Simulation summary

Compound; Symmetry; Case; Method; Remark; Result; experiment
ringwoodite (magnesium orthosilicate); -; +3% uniaxial deformation along [111]; PET-MAD-S 1.6 (machine-learned potential); -; "lattice thermal conductivity at 300 K, averaged over x, y and z 22.68 W/(m·K); κ_lat ⊥ c at 300 K 22.91 W/(m·K); c-axis phonon thermal conductivity κph at T = 300 K 22.22 W/(m·K); κl,avg (300 K, no isotope scattering) 23.22 W/(m·K)"; unstrained Mg2SiO4 (forsterite, Pnma): thermal conductivity = 3.3 W/(m K) (ceramic), thermal conductivity = 3 W/(m K) (ceramic, approximate typical value), thermal conductivity = 0.034 W/(cm K) (ceramic)
In5AlN6; No. 115; -; PET-OMat-S (machine-learned potential); -; "lattice thermal conductivity at 300 K, averaged over x, y and z 54.54 W/(m·K); κ_lat ⊥ c at 300 K 61.47 W/(m·K); c-axis phonon thermal conductivity κph at T = 300 K 40.69 W/(m·K); κl,avg (300 K, no isotope scattering) 54.94 W/(m·K)"; -
beta-beryllium oxide; -; -; PET-OMat-S+D3(BJ) (machine-learned potential); -; "lattice thermal conductivity at 300 K, averaged over x, y and z 216.0 W/(m·K); κ_lat ⊥ c at 300 K 168.0 W/(m·K); c-axis phonon thermal conductivity κph at T = 300 K 311.9 W/(m·K); κl,avg (300 K, no isotope scattering) 218.1 W/(m·K)"; "BeO (P63mc): thermal conductivity = 270 W/(m K) (ceramic, 298 to 573 K), thermal conductivity = 220 W/(m K); BeO (bromellite, P63mc): thermal conductivity = 370 W/(m K) (in the basal plane)"
B3 magnesium telluride; -; -; r2SCAN meta-GGA; -; "lattice thermal conductivity at 300 K, averaged over x, y and z 18.84 W/(m·K); κl,avg (300 K, no isotope scattering) 19.98 W/(m·K)"; -
CaZn2P2; P-3m1; -; PET-OMat-S (machine-learned potential); -; "lattice thermal conductivity at 300 K, averaged over x, y and z 4.987 W/(m·K); κ_lat ⊥ c at 300 K 5.475 W/(m·K); c-axis phonon thermal conductivity κph at T = 300 K 4.010 W/(m·K); κl,avg (300 K, no isotope scattering) 5.118 W/(m·K)"; thermal conductivity = 3.3 W/(m K) (295 K, experimental lattice thermal conductivity)
half-Heusler HfRhAs; No. 216; -; PET-OMat-S (machine-learned potential); doubtful; "lattice thermal conductivity at 300 K, averaged over x, y and z 14.90 W/(m·K); κl,avg (300 K, no isotope scattering) 14.96 W/(m·K)"; -
Ga2AsP; No. 115; SL with (m, n) = (4, 4); DFT (PBEsol); -; "lattice thermal conductivity at 300 K, averaged over x, y and z 28.05 W/(m·K); κ_lat ⊥ c at 300 K 31.43 W/(m·K); c-axis phonon thermal conductivity κph at T = 300 K 21.31 W/(m·K); κl,avg (300 K, no isotope scattering) 28.81 W/(m·K)"; GaP0.5As0.5 (alloy, F-43m): thermal conductivity = 0.14 W/(cm K) (polycrystal, 273 K, Te-, Se- or Si-doped, n = 2-4e18 cm-3)
CdI2-type hafnium diselenide; -; -; rVV10; -; "lattice thermal conductivity at 300 K, averaged over x, y and z 5.810 W/(m·K); κ_lat ⊥ c at 300 K 7.739 W/(m·K); c-axis phonon thermal conductivity κph at T = 300 K 1.952 W/(m·K); κl,avg (300 K, no isotope scattering) 5.852 W/(m·K)"; -
CuAu-ordered GaAlAs2; -; -2.25% biaxial strain parallel to (100); PET-OMat-S (machine-learned potential); -; "lattice thermal conductivity at 300 K, averaged over x, y and z 35.58 W/(m·K); κ_lat ⊥ c at 300 K 36.78 W/(m·K); c-axis phonon thermal conductivity κph at T = 300 K 33.17 W/(m·K); κl,avg (300 K, no isotope scattering) 36.05 W/(m·K)"; unstrained Al0.5Ga0.5As (alloy, F-43m): thermal conductivity = 11 W/(m K) (alloy)
AgHg2GaTe4; No. 121; -; DFT (PBEsol); doubtful; "lattice thermal conductivity at 300 K, averaged over x, y and z 1.269 W/(m·K); c-axis phonon thermal conductivity κph at T = 300 K 1.082 W/(m·K)"; -
Ga2AlNP2; No. 119; -1.5% uniaxial deformation along [001]; PET-OMAD-S+D3(BJ) (machine-learned potential); -; "lattice thermal conductivity at 300 K, averaged over x, y and z 27.87 W/(m·K); κ_lat ⊥ c at 300 K 31.39 W/(m·K); κl,avg (300 K, no isotope scattering) 28.40 W/(m·K)"; -
germanium-I; -; -; DFT (PBEsol); -; "lattice thermal conductivity at 300 K, averaged over x, y and z 51.49 W/(m·K); κl,avg (300 K, no isotope scattering) 57.17 W/(m·K)"; thermal conductivity = 58.6 W/(m K) (diamond)
lanthanum yttrium oxide (LaYO3); No. 164; SL with (m, n) = (2, 2); DFT (PBEsol); -; "lattice thermal conductivity at 300 K, averaged over x, y and z 3.037 W/(m·K); κ_lat ⊥ c at 300 K 3.102 W/(m·K); c-axis phonon thermal conductivity κph at T = 300 K 2.909 W/(m·K); κl,avg (300 K, no isotope scattering) 3.038 W/(m·K)"; -
Y2NbVO8; I-4m2; -; r2SCAN meta-GGA; -; "lattice thermal conductivity at 300 K, averaged over x, y and z 4.505 W/(m·K); κ_lat ⊥ c at 300 K 4.098 W/(m·K); c-axis phonon thermal conductivity κph at T = 300 K 5.318 W/(m·K); κl,avg (300 K, no isotope scattering) 4.507 W/(m·K)"; -
SnGe; No. 187; -; r2SCAN meta-GGA; doubtful; "lattice thermal conductivity at 300 K, averaged over x, y and z 8.262 W/(m·K); κ_lat ⊥ c at 300 K 9.720 W/(m·K); c-axis phonon thermal conductivity κph at T = 300 K 5.346 W/(m·K); κl,avg (300 K, no isotope scattering) 8.718 W/(m·K)"; -
Mg3NBi; No. 221; external pressure of 20 GPa; PET-OMat-S+D3(BJ) (machine-learned potential); -; "lattice thermal conductivity at 300 K, averaged over x, y and z 15.05 W/(m·K); κl,avg (300 K, no isotope scattering) 15.90 W/(m·K)"; -